Computed values

Task: estimate the DFT (PBEsol) result for L21 ScCu2Al.
Answer: mean atomic volume 14.4 Å^3/atom

Task: estimate the AM05 result for Ti2CO [R-3m].
Answer: mean atomic volume 9.8 Å^3/atom

Q: What does PET-MAD-S 1.6 (machine-learned potential) give for SrAlSiH [P3m1]?
A: The mean atomic volume is 19.0 Å^3/atom.

Task: estimate the SevenNet-l3i5 (machine-learned potential) result for CdCS3 [R-3c].
Answer: mean atomic volume 21.1 Å^3/atom

Q: What does DFT (PBEsol) give for WGeC2 [P-4m2]?
A: The mean atomic volume is 12.7 Å^3/atom.

Q: What does AM05 give for HfSnC2 [P-4m2]?
A: The mean atomic volume is 15.9 Å^3/atom.

Task: estimate the DFT (PBE) result for Si2CSn [Fmm2].
Answer: mean atomic volume 19.0 Å^3/atom

Q: What does SevenNet-l3i5 (machine-learned potential) give for Na2PbO2 [I4/mmm]?
A: The mean atomic volume is 16.3 Å^3/atom.

Task: estimate the DFT (PBE) result for B2 MgSc.
Answer: mean atomic volume 23.2 Å^3/atom

Task: estimate the PBE+D3(BJ) result for BaMg2P2 [P-3m1].
Answer: mean atomic volume 24.4 Å^3/atom

Q: What does DFT (PBEsol) give for O3-NaRhO2 (+1% equibiaxial strain in (0001))?
A: The mean atomic volume is 10.9 Å^3/atom.
In the lab, unstrained NaRhO2 (R-3m) shows a volume of 10.75 Å³/atom (diffraction).

Q: What does DFT (PBEsol) give for B2 ScAg?
A: The mean atomic volume is 19.3 Å^3/atom.
When it is measured, the volume is 19.86 Å³/atom (diffraction).

Q: What does MACE-MPA-0 (machine-learned potential) give for SnCN2 [R-3m]?
A: The mean atomic volume is 16.8 Å^3/atom.

Q: What does DFT (r2SCAN) give for bcc Nb?
A: The mean atomic volume is 18.0 Å^3/atom.
In the lab, it shows a volume of 18.56 Å³/atom (diffraction).

Q: What does DFT (PBEsol) give for Zr2Si [I4/mcm]?
A: The mean atomic volume is 18.8 Å^3/atom.
In experiments on Zr2Si (I4/mcm), the volume is 19.29 Å³/atom (diffraction).

Task: estimate the DFT (r2SCAN) result for SnS [P42/mmc].
Answer: mean atomic volume 26.3 Å^3/atom
As measured, SnS (Pnma) has a volume of 24.31 Å³/atom (diffraction).

Task: estimate the DFT (PBEsol) result for Co2HfSi2 [I4/mmm].
Answer: mean atomic volume 13.0 Å^3/atom

Q: What does DFT (PBEsol) give for L11 PtCu?
A: The mean atomic volume is 13.4 Å^3/atom.

Q: What does DFT (PBEsol) give for NiAs-type SnCu [P63/mmc] (-2.4% equibiaxial strain in (0001))?
A: The mean atomic volume is 17.7 Å^3/atom.
When unstrained SnCu (P63/mmc) is measured, the volume is 19.33 Å³/atom (diffraction).

Q: What does EAM (force field) give for CuAl [P-6m2] (remark: doubtful: it relaxed to a cell whose proportions differ from the given one's by over 8%)?
A: The mean atomic volume is 14.3 Å^3/atom.
Measurements on CuAl (C2/m) find a volume of 14.03 Å³/atom (diffraction).

Q: What does DFT (PBE) give for RuC2 [Pmmn] (remark: doubtful: it relaxed to a cell whose proportions differ from the given one's by over 8%)?
A: The mean atomic volume is 9.8 Å^3/atom.

Q: What does DFT (r2SCAN) give for RhAgCu2 [P3m1]?
A: The mean atomic volume is 13.6 Å^3/atom.

Q: What does Stillinger-Weber (force field) give for Zn3CdSe4 [Cm]?
A: The mean atomic volume is 23.9 Å^3/atom.

Q: What does AM05 give for Cd2SSe [P-4m2] ([001] axis strained uniaxially by -1%)?
A: The mean atomic volume is 26.5 Å^3/atom.

Q: What does DFT (PBEsol) give for B2 LaCd?
A: The mean atomic volume is 28.8 Å^3/atom.
In experiments on it, the volume is 29.89 Å³/atom (diffraction).

Task: estimate the PET-OMAD-S (machine-learned potential) result for LaYO3 [P3m1].
Answer: mean atomic volume 14.9 Å^3/atom

Q: What does PET-OMAD-S (machine-learned potential) give for MgSiSe3 [R-3]?
A: The mean atomic volume is 20.9 Å^3/atom.

Task: estimate the PET-OMAD-S (machine-learned potential) result for Al [Fm-3m] (+0.5% biaxial strain in the (110) plane).
Answer: mean atomic volume 16.3 Å^3/atom
As measured, unstrained Al (Fm-3m) has a volume of 16.41 Å³/atom (diffraction).

Task: estimate the DFT (PBEsol) result for antifluorite Li2O (-3% equibiaxial strain in (001)).
Answer: mean atomic volume 7.6 Å^3/atom
In the lab, unstrained Li2O (Fm-3m) shows a volume of 8.23 Å³/atom (diffraction).

Q: What does DFT (PBEsol) give for Na3YLu2S6 [C2/m]?
A: The mean atomic volume is 21.5 Å^3/atom.

Q: What does MACE-MPA-0 (machine-learned potential) give for beta-cristobalite SiO2 [I-42d]?
A: The mean atomic volume is 15.8 Å^3/atom.
Experiment gives SiO2 (P3121) a volume of 12.58 Å³/atom (diffraction).

Task: estimate the DFT (PBE) result for L12 Pt3In.
Answer: mean atomic volume 16.6 Å^3/atom
Experiment gives it a volume of 15.86 Å³/atom (diffraction).